DFT results

Q: What does PBEsol give for a (010) surface slab of La3RuSn (about 7 Å thick (on the ordered crystal's own axes), with Lu for the outermost La)?
A: The average distance from each atom to its closest neighbor is 2.571 Å, the thickness d from the bottommost to the topmost atom is 5.615 Å and the separation between a replacement atom and the closest atom in the rest of the thin film is 2.656 Å.

Q: What does MACE-MPA-0 (machine-learned potential) give for BaLaSiGe [Cmc21, No. 36]?
A: The transverse elastic wave velocity in the polycrystal is 2.125 km s⁻¹ and the ΘD (elastic) is 227.0 K.

Q: What does HSE06 give for the SrZnIn2Sn (100) surface [I4mm, No. 107] (4.7 Å film)?
A: The work function φ is 3.92 eV.

Q: What does r2SCAN+D3(BJ) give for a free-standing 2D crystal of Bi5SbS2Te7 [Cm, No. 8] (2 layers)?
A: The conduction-band effective mass is 0.18 m_e.

Task: estimate the r2SCAN result for the (001) surface of SiN2 [Pa-3] (8.9 Å film).
Answer: calculated band gap 3.87 eV

Task: estimate the PBEsol+D3(BJ) result for BaCaMg4Bi4 [Cmmm] (remark: doubtful: it includes the strain energy of another functional's geometry).
Answer: formation energy -0.53 eV atom⁻¹

Q: What does HSE06 give for a neutral lithium-on-calcium antisite (Li_Ca) in LiCa2NSe [P4/mmm, No. 123] (40-atom cell, from the pure elements) (remark: doubtful: it includes the strain energy of another functional's geometry)?
A: The E_form is 2.43 eV.

Q: What does PBEsol give for Ir substituting for Pt (site 1 of 2) in Co4Pt3Pd [P4/mmm] (8.33% Ir)?
A: The average DOS within approximately ±0.4 eV of the Fermi level is 1.217 states/eV per atom, the spin polarisation near the Fermi level is -52.43 %, the total magnetic moment per cell is 35.74 μB and the maximum spin magnetic moment on a single atom is 1.911 μB.

Q: What does PBEsol+D3(BJ) give for Si2Sb2TeS5 [P1, No. 1] (remark: doubtful: it includes the strain energy of another functional's geometry)?
A: The formation energy is -0.43 eV atom⁻¹.

Task: estimate the HSE06 result for hafnium on the cadmium site (Hf_Cd) in CdIn2O4 [I41/amd, No. 141] (1 in 4).
Answer: calculated largest energy gap near the Fermi level 2.019 eV and calculated E_LUMO − E_HOMO 0.000 eV

Q: What does PBEsol give for a neutral Ca-on-Y antisite in CaYAgS3 [P21/m] (24-atom cell, from the pure elements)?
A: The E_form is 1.62 eV.

Task: estimate the MACE-MPA-0 (machine-learned potential) result for the (10-10) surface of Al5Si [P-62m] (4.2 Å film).
Answer: surface energy per unit area 0.87 J/m²

Task: estimate the r2SCAN+SOC result for a neutral bismuth interstitial (Bi_i) in Sc10Ga3Bi3 [P-62m, No. 189] (32-atom cell, from the pure elements) (remark: doubtful: it includes the strain energy of another functional's geometry).
Answer: E_form -0.25 eV

Task: estimate the r2SCAN+SOC result for a neutral Mg vacancy in MgTi2Rh3 [P4/mmm] (24-atom cell).
Answer: average DOS within approximately ±0.4 eV of the Fermi level 0.636 states/eV per atom

Task: estimate the PBEsol result for chalcopyrite CdSiP2.
Answer: V/N 20.9 Å³ per atom

Q: What does HSE06 give for a (10-10) film of VMoSi (about 12 Å thick (on the ordered crystal's own axes))?
A: The calculated band gap is 0.00 eV.

Task: estimate the optB86b-vdW result for CrMnSe4 [P2/m, No. 10].
Answer: magnetic moment per atom 0.87 μB/atom

Q: What does r2SCAN+SOC give for a neutral zinc vacancy defect (Vac_Zn) in ZrRhZnIn [F-43m, No. 216] (32-atom cell, from the pure elements)?
A: The E_form is 0.28 eV.

Task: estimate the BEEF-vdW result for Al substituting for Ni (10-fold site) in PtPd3Ni4Si8 [Pm] (1 in 8) (remark: doubtful: it includes the strain energy of another functional's geometry).
Answer: substitution energy 1.81 eV

Experiment gives bulk ZrS2 (C6, P-3m1) a band gap of 1.68 eV (indirect).
Task: estimate the r2SCAN result for the (100) surface of ZrS2 [P21/m] (9.6 Å film).
Answer: calculated band gap 1.40 eV

Task: estimate the PBEsol result for the Rh3Ga2Al2 (0001) surface [R-3m, No. 166] (13.5 Å film).
Answer: work function φ 4.70 eV

Task: estimate the r2SCAN result for the neutral oxygen interstitial (O_i) in Ti6TaAlC4 [P-6m2, No. 187] (48-atom cell).
Answer: greatest distance moved by any host atom 0.086 Å

When CrCoPt2 (P4/mmm) is measured, the volume is 13.66 Å³/atom (diffraction).
Task: estimate the r2SCAN result for CrCoPt2 [I4/mmm, No. 139] (remark: not the ground state).
Answer: V/N 13.8 Å³ per atom

Task: estimate the r2SCAN+rVV10 result for Ba2NiO4 [I4/mmm, No. 139].
Answer: average DOS within approximately ±0.2 eV of the Fermi level 0.885 states/eV per atom

Q: What does MACE-MPA-0 (machine-learned potential) give for aluminum on the silver site (Al_Ag) in φ-AgIn2 (1 in 8)?
A: The substitution energy is 0.31 eV.

Q: What does PBEsol+D3 give for the RbCaCl3 (11-20) surface [R3c, No. 161] (11.3 Å film)?
A: The ionization energy is 6.71 eV.

Q: What does PET-OMat-S (machine-learned potential) give for the Au2ZnGa2 (0001) surface [P-3m1, No. 164] (10.5 Å film)?
A: The surface energy per unit area is 0.44 J/m².

Task: estimate the PBEsol+SOC result for the (110) surface of PuBi [Fm-3m] (6.7 Å film) (remark: not the ground state).
Answer: average DOS within approximately ±0.2 eV of the Fermi level 3.883 states/eV per atom, maximum spin magnetic moment on a single atom 5.016 μB and largest single-atom μ_orb (magnitude) 2.926 μB

Q: What does r2SCAN give for silicon on the indium site (Si_In) in Sc3In2AlN6 [P2/m, No. 10] (1 in 4)?
A: The calculated largest energy gap near the Fermi level is 1.149 eV and the calculated E_LUMO − E_HOMO is 0.000 eV.

Q: What does r2SCAN give for silver on the rhodium site (Ag_Rh) in IrRhZnAl [F-43m, No. 216] (1 in 8) (remark: doubtful)?
A: The substitution energy is 1.44 eV.

Q: What does HSE06 give for the Au3Sb2 (010) surface [Ibam, No. 72] (11.3 Å film)?
A: The average DOS within approximately ±0.2 eV of the Fermi level is 0.341 states/eV per atom.

Q: What does PBEsol give for Sr2Y2Cu2SeSTe4 [Amm2, No. 38]?
A: The formation energy is -1.36 eV atom⁻¹.